First-principles data

Crystal  Symmetry  Case  Theory  Remark  Computed VBM–CBM gap [eV]  observed
trigonal CI2Sc2  #164  -1.5% biaxial strain in the (0001) plane  r2SCAN+rVV10  doubtful: the gap is so narrow that the bands may be crossed or inverted  0.05  -
tetragonal Cl4F2K2S  #139  -  TPSS  -  2.12  -
trigonal CSi4Sn  #156  -3% biaxial strain in the (0001) plane, other dimensions held  v2-sregTM  -  0.00  -
rhombohedral O6ScY3  #148  +3% uniaxial strain along [0001]  HSE06  -  6.05  -
rhombohedral Ag3Cu3In2  #166  +3% biaxial strain in the (10-10) plane  PBEsol  -  0.00  -
cubic germanium monotelluride  #225  -  rev-vdW-DF2  -  0.35  GeTe (R3m): optical gap 0.8 eV (crystalline, approximate absorption edge, probably Burstein-shifted above the true gap)
monoclinic Al3As2GaNP  #8  -  MGGAC  -  1.45  -
trigonal C4Hf2SiTi  #156  P3m1 order with 40% unlike pairs  PBEsol  -  0.93  -
tetragonal Cd3CeLaPb3  #115  +2.4% biaxial strain in the (100) plane  PBEsol  -  0.00  -
monoclinic AgInOS  #14  on the lattice of AgGaOS  HSE06  -  1.28  -
tetragonal FeP2RuSr  #119  -  WC  -  0.00  -
hexagonal BMg2N3Zn  #194  -2.25% biaxial strain in the (0001) plane  LDA  -  1.12  -
triclinic CsGeS5Ta  #2  -  HSE06  -  1.85  CsGeS5Ta (triclinic): band gap 1.99 eV
orthorhombic Ag3Ir3Ru2  #25  -  PBEsol  -  0.00  -
rhombohedral CuPd  #166  -  HSE06  -  0.00  CuPd (Pm-3m): band gap 0 eV (metallic, no gap)
tetragonal Rb2SnTe4Zn  #121  -1% uniaxial strain along [001]  sX-LDA  -  1.26  -
tetragonal CoRu3Si5W  #99  +2.4% biaxial strain in the (001) plane, other dimensions held  HSE12s  -  0.00  -
monoclinic Al4GdO12Y3  #6  on the lattice of GdY3Sc4O12  HISS  -  7.12  -
ZrAl2N  Cmmm  -  r2SCAN  -  0.00  -
orthorhombic N2NbO6Sr4Ta  #38  -  r2SCAN  -  1.26  -
trigonal Ag3Co2Ni  #156  +2% biaxial strain in the (0001) plane, other dimensions held  PBEsol+DMFT  -  0.00  -
orthorhombic CoIrRhV  #47  at 4 GPa  r2SCAN  -  0.00  -
trigonal Nb2Re2S5Te3  #156  -2% biaxial strain in the (0001) plane  r2SCAN+D3(BJ)  -  0.00  -
tetragonal AuCuPd6  #123  -  r2SCAN+SOC  -  0.00  -